Simulation summary

[HSE06] Cd₂ZnSe₃ [#119], pressure: 3 GPa: calculated minimum direct energy gap = 1.827 eV; vs experiment: Cd2ZnSe3 (alloy, P63mc) at ambient pressure: band gap 1.99 eV (295 K, photoluminescence)
[rVV10] CuAu-ordered copper aluminum selenide [#115]: min. optical phonon freq. at Γ (imag. as negative) = 17.05 cm^-1
[PBEsol] InAl₄PSb₄ [#82] (remark: without LO-TO splitting): highest-frequency Γ mode without LO–TO splitting = 386 cm^-1
[SevenNet-l3i5+D3(BJ) (machine-learned potential)] pyrophyllite dehydroxylate (Al₂Si₄O₁₁), ε_[010] = -1.5%, uniaxial: strain-induced change in total energy = 1.368 meV per atom, stress along the uniaxial loading direction (positive for tension) = -2.198 GPa
[PBEsol] Rh₂Cu₃ [#139], pressure: 4 GPa: mean atomic volume = 12.1 Å^3/atom
[r2SCAN] Si₂CN₄ [#41], applied [001]–[100] shear of +0.75%: total (electronic + ionic) dielectric constant = 6.3
[PET-MAD-S 1.6 (machine-learned potential)] wurtzite aluminium nitride [#186], applied [0001]–[11-20] shear of +2.25%: strain-induced change in total energy = 1.931 meV per atom, shear stress τ = 2.645 GPa
[r2SCAN+rVV10] Sr₂CdI₆ [#12], lattice parameters set to Sr₂MgI₆ values: calculated minimum direct energy gap = 2.780 eV